Calculations on titanium disilicide (Fm-3m) with PBEsol yield a mass density of 3.408 g cm⁻³, a nearest-neighbor distance averaged over all atoms of 2.544 Å, an a-axis length of 5.875 Å and a ⟨d⟩ from the Ti site to its 8 NNs of 2.544 Å. As measured, TiSi2 (Fddd) has a density of 4 g/cm³ (300 K).

Calculations on Ge3Si (P3m1) (under biaxial strain of -1.2% in the (0001) plane) with PBEsol yield an a-axis length of 3.913 Å, a unit cell dimension c of 13.11 Å, a mass density of 4.700 g cm⁻³, a nearest-neighbor distance averaged over all atoms of 2.409 Å, a smallest first-neighbour distance of silicon of 2.399 Å and a longest Si–neighbour distance in the first coordination sphere of 2.419 Å.

Calculations on La2ScAlO6 (I4/m) (+2% biaxial strain in the (001) plane) with r2SCAN yield a volume of 12.4 Å3/atom.

Calculations on TaNb3C4 (C2/m) (lattice parameters set to TaNb3N4 values) with PBEsol yield a nearest-neighbor distance averaged over all atoms of 2.183 Å and a ⟨d⟩ from the C site to its 6 NNs of 2.192 Å.

With PET-OMat-S (machine-learned potential), we obtain for rutile molybdenum dioxide a volume of 12.0 Å3/atom. In the lab, it shows a volume of 11.02 Å³/atom (diffraction).

Calculations on tungsten disilicide (Fm-3m) with PBE (remark: doubtful: it includes the strain energy of another functional's geometry) yield a formation energy per atom of 0.54 eV atom⁻¹. As measured, WSi2 (I4/mmm) has a formation enthalpy of -92.885 kJ/mol.

Calculations on IrPtO4 (Pmmm) (-1% biaxial strain in the (001) plane) with PBE yield an a-axis length of 3.181 Å, a length of lattice vector b of 6.375 Å, a unit cell dimension c of 6.494 Å, a mass density of 11.38 g cm⁻³, a nearest-neighbor distance averaged over all atoms of 1.983 Å and a smallest first-neighbour distance of platinum of 1.980 Å.

Calculations on MnZnOTe (P3m1) (under biaxial strain of +2% in the (0001) plane) with PBE yield a strain along the (0001) plane normal of -1.623 %.